Computed values

| formula | space group | system | method | average volume per atom [Å³ per atom] | experimental value |
|---|---|---|---|---|---|
| Ta3S2 | Aem2 | - | PBE | 18 | volume 18.05 Å³/atom (diffraction) |
| Pb2ZrGeN4 | Cm | - | MACE-MPA-0 (machine-learned potential) | 17 | - |
| HfPtSe4 | P2/m | - | vdW-DF2 | 26 | - |
| LiMgAuSn | F-43m | - | PW91 | 19 | volume 16.89 Å³/atom (diffraction) |
| BaCdAs2O7 | P-1 | -1.5% (001) biaxial strain | CHGNet 0.3.0 (machine-learned potential) | 15 | - |
| ZrTa | P-3m1 | - | PET-OMAD-S (machine-learned potential) | 20 | - |
| AlGaP2 | P-4m2 | P-4m2 chemical order, 67% hetero-pairs | PBEsol | 20 | - |
| lithium indium tungstate | P2 | - | PBE+U | 12 | LiInW2O8 (C2/c): volume 11.47 Å³/atom (293 K, diffraction) |
| Mg4GeSiO8 | P3m1 | -0.8% axial strain in the [0001] direction | PET-MAD-S 1.6 (machine-learned potential) | 11 | - |
| La2LuAlO6 | R3 | - | MACE-MPA-0 (machine-learned potential) | 14 | - |
| Au2ZnGeS4 | I-42m | - | PET-MAD-S 1.6 (machine-learned potential) | 21 | - |
| Ag3In3SnSb | Pmm2 | - | MACE-MPA-0 (machine-learned potential) | 24 | - |
| Sc2GaN3 | Immm | +1.2% axial strain in the [100] direction | PBEsol | 11 | - |
| InNbS4 | I-4 | - | r2SCAN+D3(BJ) | 27 | - |
| boron antimonide | F-43m | - | MACE-MPA-0 (machine-learned potential) | 19 | - |
| InAl2P3 | P3m1 | - | PBEsol | 22 | - |
| CaF2 | Fm-3m | - | PBE | 14 | volume 13.59 Å³/atom (diffraction) |
| Li2Ca4ZnCd | R-3m | - | PBEsol | 27 | - |
| Li4Au2SiSn | R3m | - | MACE-MPA-0 (machine-learned potential) | 16 | - |
| Al4HfTiO10 | Amm2 | +2.4% biaxial strain in the (001) plane | PBEsol | 11 | - |
| SnMoSe4 | P-3m1 | under 3 GPa pressure | PBE+D3(BJ) | 21 | - |
| LaB2O4Cl | P-1 | under 12 GPa pressure | MACE-MPA-0 (machine-learned potential) | 12 | LaB2O4Cl (P-1) at ambient pressure: volume 13.53 Å³/atom (diffraction) |
| Pb2Sn4Se3Te3 | P2/m | - | LAK | 33 | - |
| TiWGe2Si2 | C2 | - | SevenNet-l3i5 (machine-learned potential) | 15 | - |
| tantalum pentoxide | Cmmm | - | PET-OMAD-S (machine-learned potential) | 14 | Ta2O5 (Pmmm): volume 12.73 Å³/atom (diffraction) |
| CdHgSe2 | Pmn21 | - | MACE-MPA-0+D3(BJ) (machine-learned potential) | 29 | - |
| Sr2MgB2O6 | C2/m | +0.75% (010) biaxial strain | MACE-MPA-0 (machine-learned potential) | 12 | unstrained Sr2MgB2O6 (C2/m): volume 11.35 Å³/atom (113 K, diffraction) |
| MgHgSe2 | P3m1 | - | WC | 28 | - |
| SnSi5C2 | Cm | -1.5% biaxial strain in the (001) plane | MACE-MPA-0 (machine-learned potential) | 16 | - |
| SiPb | P63mc | under 2 GPa pressure | PET-OMAD-S (machine-learned potential) | 28 | - |
| h-boron nitride | P63/mmc | -1% axial strain in the [11-20] direction | LDA | 9 | unstrained BN (P63/mmc): volume 9.04 Å³/atom (diffraction) |
| germanium | P63/mmc | - | PBEsol | 18 | Ge (Fd-3m): volume 22.64 Å³/atom (298 K, diffraction) |